{"compound": "γ-CuI", "expt.": "volume 27.74 Å³/atom (diffraction)", "method": "PBE+D2", "mean atomic volume [A^3/atom]": 26.3}
{"compound": "Sm3InN", "space_group": "Pm-3m", "expt.": "volume 23.64 Å³/atom (diffraction)", "method": "PBE", "mean atomic volume [A^3/atom]": 25.1}
{"compound": "Ag3As", "space_group": "Pm-3m", "method": "PBEsol", "mean atomic volume [A^3/atom]": 17.0}
{"compound": "tetragonal SbAlP2", "space_group": "P-4m2, no. 115", "method": "RPBE", "mean atomic volume [A^3/atom]": 26.2}
{"compound": "cubic perovskite ZnRbF3", "system": "+2% biaxial strain in the (110) plane", "expt.": "unstrained ZnRbF3 (P63/mmc): volume 14.50 Å³/atom (diffraction)", "method": "PBE", "mean atomic volume [A^3/atom]": 15.1}
{"compound": "orthorhombic Cu5AgNiPt", "space_group": "Pmm2, no. 25", "system": "-0.75% uniaxial strain along [001]", "method": "SevenNet-0 (machine-learned potential)", "mean atomic volume [A^3/atom]": 12.9}
{"compound": "orthorhombic Fe2PrSe4", "space_group": "Cccm, no. 66", "method": "PBE", "mean atomic volume [A^3/atom]": 23.9}
{"compound": "tetragonal IrNa4O4", "space_group": "I4/m, no. 87", "system": "at 15 GPa", "method": "PBE", "mean atomic volume [A^3/atom]": 11.3}
{"compound": "Ti4CrC5", "space_group": "R-3m", "system": "-1% biaxial strain in the (0001) plane", "method": "MACE-MPA-0 (machine-learned potential)", "mean atomic volume [A^3/atom]": 9.6}
{"compound": "trigonal HgMgSe2", "space_group": "P3m1, no. 156", "method": "r²SCAN+D4", "mean atomic volume [A^3/atom]": 27.6}
{"compound": "orthorhombic GeSnSSe", "space_group": "Amm2, no. 38", "system": "at 6 GPa", "method": "r2SCAN", "mean atomic volume [A^3/atom]": 21.0}
{"compound": "tetragonal Pd2CaP2", "space_group": "I4/mmm, no. 139", "method": "PBEsol", "mean atomic volume [A^3/atom]": 16.3}
{"compound": "rhombohedral AgBiSe2", "space_group": "R-3m", "expt.": "volume 24.77 Å³/atom (diffraction)", "method": "PBEsol", "mean atomic volume [A^3/atom]": 23.8}
{"compound": "hexagonal Nb2TaN3", "space_group": "P-6m2, no. 187", "method": "r2SCAN", "mean atomic volume [A^3/atom]": 10.8}
{"compound": "orthorhombic Ta2GeC", "space_group": "Immm, no. 71", "method": "PET-OMAD-S (machine-learned potential)", "mean atomic volume [A^3/atom]": 14.6}
{"compound": "tetragonal Hg5S2SeTe2", "space_group": "I4mm, no. 107", "method": "MACE-MPA-0 (machine-learned potential)", "mean atomic volume [A^3/atom]": 25.7}